We ran DFT (r2SCAN) on CaH2 (space group Fm-3m) and found that its V/N is 13.3 A^3/atom. Experiment gives CaH2 (Pnma) a volume of 12.25 Å³/atom (150 K, diffraction).
We ran DFT-PBEsol on monoclinic Ag₃SnF₇ (space group Cm) (at 4 GPa) and found that its lowest optical phonon frequency at Γ (imaginary shown as negative) is 49.36 cm⁻¹.
We ran DFT (r2SCAN) on trigonal MgCd₂Zn₅O₈ (space group P3m1) (remark: without LO-TO splitting) and found that its highest phonon wavenumber at q = 0 (without LO–TO splitting) is 615 cm⁻¹.
When orthorhombic SnGe (space group Cmc2₁) is calculated with DFT-PBEsol, the ΔHf is 0.26 eV atom⁻¹.
When rhombohedral Ba₂AgP (space group R3m) is calculated with DFT (r2SCAN), the me* is 0.41 mₑ.
When orthorhombic CuSi (space group Immm) (at 5 GPa) is calculated with DFT-PBEsol, the V/N is 13.2 A^3/atom.
When rhombohedral Al₇As₄Sb₃ (space group R3m) is calculated with DFT (r2SCAN), the lowest optical phonon frequency at Γ (imaginary shown as negative) is 35.29 cm⁻¹.
We ran DFT (r2SCAN) on orthorhombic VAl (space group Pmma) and found that its calculated electronic band gap is 0.00 eV.